We ran r2SCAN+D3(BJ)-ATM on a neutral vacant nitrogen site (next to 2 Al and 2 Ga) in tetragonal AlGaN<sub>2</sub> (space group P-4m2, no. 115) (pure-element reservoirs, 32-atom supercell) and found that its formation energy E<sub>f</sub> is 5.2 eV.
When hexagonal EuAgAs (space group P6<sub>3</sub>/mmc, no. 194) is calculated with SCAN (remark: doubtful), the density of electronic states g(E) within roughly 0.4 eV on either side of the Fermi level is 0.748 states/eV per atom and the near-E<sub>F</sub> spin polarization is 95.01 %.
When a neutral strontium-on-calcium antisite defect (site 2 of 3) in tetragonal SrCa<sub>3</sub>Hg<sub>2</sub>Sn<sub>2</sub> (space group P-4m2, no. 115) (pure-element reservoirs, 32-atom supercell) is calculated with DFT (PBE), the formation energy E<sub>f</sub> is 0.0 eV.
When monoclinic Cu<sub>3</sub>In<sub>2</sub>AlO<sub>6</sub>(100) surface (space group C2/m, no. 12) (14.1 Å thick) is calculated with MACE-MPA-0 (machine-learned potential), the surface energy per unit area is 1.6 J m-2.
When cubic Li<sub>6</sub>CdCl<sub>8</sub> (space group Fm-3m, no. 225) is calculated with DFT (PBE), the arithmetic mean of the Voigt and Reuss shear moduli is 15.78 GPa, the aggregate Young's modulus Y (VRH) is 39.85 GPa, the elastic stiffness coefficient c<sub>11</sub> is 42.61 GPa, the elastic stiffness coefficient c<sub>12</sub> is 20.74 GPa, the elastic stiffness coefficient c<sub>44</sub> is 20.17 GPa and the max. Γ phonon freq. (computed cell) is 375.1 1/cm.
When a neutral vacant molybdenum site in hexagonal WMoS<sub>4</sub> (space group P-6m2, no. 187) (24-atom supercell) is calculated with DFT (r2SCAN) (remark: doubtful), the cell spin magnetic moment is 1.937 Bohr magnetons and the largest on-site spin moment is 0.272 Bohr magnetons.
When orthorhombic TiNbMo<sub>2</sub>(010) surface (space group Imm2, no. 44) (8.9 Å thick) is calculated with DFT (PBE), the electron work function is 4.4 eV.
When a neutral vacant gallium site (site 3 of 4) in rhombohedral Ga<sub>4</sub>As<sub>3</sub>Sb (space group R3m, no. 160) (pure-element reservoirs, 32-atom supercell) is calculated with MACE-MPA-0 (machine-learned potential), the formation energy E<sub>f</sub> is 2.1 eV.
When orthorhombic MgGeN<sub>2</sub>(100) surface (space group Pna2<sub>1</sub>, no. 33) (13.7 Å thick) is calculated with PBEsol+D3(BJ), the ionisation energy is 4.9 eV.
When rhombohedral InGaSbAs (space group R3m, no. 160) is calculated with DFT (r2SCAN), the DOS at E<sub>F</sub> is 0.063 states/eV per atom.
We ran PBE+D4 on tetragonal BiOCl and found that its atomic volume is 19 Å3/atom. As measured, it has a volume of 18.59 Å³/atom (diffraction).
When Hf2ZrSnO8 (space group I-42m) is calculated with DFT (PBE), the hole conductivity effective mass (directional harmonic mean) is 1.587 m₀ and the max. Γ phonon freq. (computed cell) is 689.3 1/cm.
We ran DFT (PBEsol) on orthorhombic TiSi(100) surface (space group Cmmm, no. 65) (9.0 Å thick) (remark: doubtful: it includes the strain energy of another functional's geometry) and found that its surface energy per unit area is 1.7 J m-2.
We ran MACE-MPA-0 (machine-learned potential) on monoclinic Ge<sub>6</sub>Si(001) surface (space group C2/m, no. 12) (9.2 Å slab, dangling bonds saturated with H) and found that its E<sub>surf</sub> with the bulk solid and H<sub>2</sub> molecules as reference states is 0.251 J m-2.
When the (100) surface of orthorhombic NiGe (space group Pnma) (5.3 Å film) is calculated with DFT (PBE), the electron work function is 4.4 eV.
When the (0001) surface of GaInO3 (space group R-3) (18.8 Å film) is calculated with DFT (PBEsol), the electron affinity is 4.5 eV.
We ran DFT-LDA on an isolated sheet of monoclinic SbVSe<sub>4</sub> (space group P2/m, no. 10) (2 layers thick) (remark: doubtful) and found that its electron work function is 5.6 eV.
When a slab model of the (001) surface of TiO<sub>2</sub> (≈9-Å-thick layer) is calculated with DFT (PBE), the ionisation energy is 6.4 eV.
We ran PET-OMat-S (machine-learned potential) on rhombohedral InGaNSb (space group R3m, no. 160) and found that its atomic volume is 22 Å3/atom.
We ran DFT (r2SCAN) on trigonal Cs<sub>2</sub>Rb<sub>2</sub>IrCuC<sub>4</sub> (space group P3m1, no. 156) (remark: doubtful: it includes the strain energy of another functional's geometry) and found that its mixing energy relative to Rb<sub>4</sub>IrCuC<sub>4</sub> and Cs<sub>4</sub>IrCuC<sub>4</sub> in the P-3m1 structure is 6.166 meV per atom.
We ran PET-OMat-S (machine-learned potential) on Fe substituting for Co in MnCoTe (space group F-43m) (1 in 8) and found that its ΔE<sub>sub</sub> is 0.4 eV.
When monoclinic RbAuI<sub>3</sub> (space group C2/m, no. 12) is calculated with PET-OMat-S+D3(BJ) (machine-learned potential), the formation enthalpy is -0.9 eV atom⁻¹.
We ran EAM (force field) on AgCuAl (space group C2/m) (remark: doubtful: it relaxed to a cell whose proportions differ from the given one's by over 8%) and found that its arithmetic mean of the Voigt and Reuss shear moduli is 38.41 GPa and its aggregate Young's modulus Y (VRH) is 104.3 GPa.
When Ta2WMoSi8 (space group Cmm2) is calculated with optB88-vdW, the density of electronic states g(E) within roughly 0.4 eV on either side of the Fermi level is 0.253 states/eV per atom.
When a neutral sulfur-on-silver antisite defect in orthorhombic AgCuS (space group Cmcm, no. 63) (24-atom supercell) is calculated with DFT (PBEsol), the calculated energy gap between occupied and unoccupied states is 0.000 eV.
We ran DFT (r2SCAN) on phosphorus replacing oxygen (site 1 of 2) in orthorhombic GeSiO<sub>4</sub> (space group C222<sub>1</sub>, no. 20) (site fraction 1/16) and found that its lattice constant a is 7.222 Å, its b is 7.234 Å, its lattice parameter c is 7.080 Å, its mean distance between the dopant and its 2 nearest neighbours is 2.240 Å and its per-atom volume change ΔV/V<sub>0</sub> is 7.404 %.
We ran DFT (PBEsol) on the neutral cobalt self-interstitial in fluorite-type CoSi<sub>2</sub> (24-atom supercell) and found that its greatest distance moved by any host atom is 0.093 Å.
When a neutral Sb-on-Te antisite (site 5 of 6) in a sheet of BiSb3Te6 (20-atom cell) is calculated with DFT-LDA (remark: doubtful), the electron work function is 5.1 eV.
When orthorhombic Ta<sub>2</sub>CSe(010) surface (space group Imm2, no. 44) (6.4 Å thick) is calculated with DFT (PBEsol), the surface energy per unit area is 1.7 J m-2.
When a neutral vacant tungsten site (site 1 of 2) in orthorhombic W<sub>2</sub>MoReS<sub>8</sub> (space group Pmm2, no. 25) (24-atom supercell) is calculated with PBE+D3(BJ) (remark: doubtful), the density of electronic states g(E) within roughly 0.4 eV on either side of the Fermi level is 0.545 states/eV per atom.
When hexagonal Al<sub>2</sub>CO(11-20) surface (space group P-6m2, no. 187) (8.6 Å thick) is calculated with DFT-LDA, the surface energy per unit area is 1.5 J m-2.
When monoclinic HfTiO<sub>4</sub>(010) surface (space group P2<sub>1</sub>/m, no. 11) (3.6 Å thick) is calculated with DFT (PBE), the electron affinity is 4.1 eV.